Bulk modulus: calculated and measured

rutile MnF2 (P42/mnm): calculated: PBE0 91.1 GPa; GGA-PBE 85.48 GPa; GGA-PBEsol 94.26 GPa | expt.: 88.47 GPa (rutile, 300 K, isothermal, Hill average of single-crystal constants, pulse ultrasonic); 89.81 GPa (rutile, 298 K, adiabatic, Hill average from single-crystal elastic constants, ultrasonic pulse); 86 GPa; 88.3 GPa (single crystal, Voigt-Reuss-Hill average of measured single-crystal constants)
Ba2HoCu3O7 (Pmmm): calculated: r²SCAN 128 GPa | expt.: 167 GPa (powder, oxygen-deficient O7-δ, high-pressure X-ray diffraction)
Ca2SnO4 (Pbam): calculated: r²SCAN 132 GPa; GGA-PBEsol 127 GPa; GGA-PBE 116.8 GPa | expt.: 125 GPa (orthorhombic Pb2PtO4-type, 300 K, high-pressure synchrotron powder XRD)
MnB2 (P6/mmm): calculated: GGA-PBEsol 260 GPa | expt.: 169.9 GPa (powder, X-ray diffraction in a diamond anvil cell)
BaFeO3 (Pm-3m): calculated: GGA-PBEsol 161 GPa; DFT-LDA 181.5 GPa; r²SCAN 160.4 GPa | expt.: 120 GPa (powder X-ray diffraction in a diamond-anvil cell to 50 GPa)
B13C2 (R-3m): calculated: GGA-PBEsol 228.7 GPa; r²SCAN 229 GPa; HSE 232.2 GPa | expt.: 239 GPa (trigonal boron carbide, ordered, single crystal, 293 K, single-crystal XRD in diamond anvil cell); 222 GPa (trigonal boron carbide, ordered, single crystal, 293 K, single-crystal XRD in diamond anvil cell)
CuReO4 (I41cd): calculated: HSE 34.85 GPa; GGA-PBEsol 44.31 GPa; r²SCAN 44.96 GPa | expt.: 26 GPa (295 K, synchrotron X-ray diffraction in a diamond anvil cell with helium)
KVO3 (Pbcm): calculated: r²SCAN 32 GPa; r2SCAN+rVV10 37 GPa; r2SCAN+U 32 GPa | expt.: 84.7 GPa (single crystal, linear P-V fit, diamond-anvil single-crystal XRD)
LaMnO3 (Pnma): calculated: r²SCAN 172 GPa | expt.: 108 GPa
marcasite CoN2: calculated: r²SCAN 274 GPa | expt.: 216 GPa (in situ high-pressure X-ray diffraction)
Be3Al2Si6O18 (P6/mcc): calculated: DFT-LDA 186 GPa; PBE0 186 GPa; GGA-PBEsol 176 GPa | expt.: 181 GPa (beryl, single crystal, 298 K, adiabatic)
rhombohedral FeF3: calculated: r2SCAN+U 24.8 GPa; r2SCAN+U+rVV10 33.6 GPa; r²SCAN 24 GPa | expt.: 14 GPa (time-of-flight neutron powder diffraction to 8.28 GPa); 12 GPa (powder, high-pressure energy-dispersive X-ray diffraction)
rock-salt AgF (Fm-3m): calculated: r²SCAN 75 GPa; PET-OMat-S (machine-learned potential) 57.34 GPa | expt.: 61 GPa (6-coordinated)
hauerite (MnS2): calculated: r²SCAN 66 GPa; GGA-PBEsol 163 GPa; GGA-PBE 46.1 GPa | expt.: 65.9 GPa (pyrite, powder, 300 K, synchrotron XRD in diamond anvil cell); 76 GPa (hauerite, powder, isothermal, static compression)
LuFe2O4 (Pm): calculated: r2SCAN+U 166 GPa | expt.: 170 GPa (M2 monoclinic Pm high-pressure form, powder, 298 K, high-pressure phase, extrapolated to zero pressure, synchrotron XRD)
NpSe (Fm-3m): calculated: GGA-PBEsol 89.8 GPa; PET-OMat-S (machine-learned potential) 69.62 GPa; DFT-LDA 94.9 GPa | expt.: 60 GPa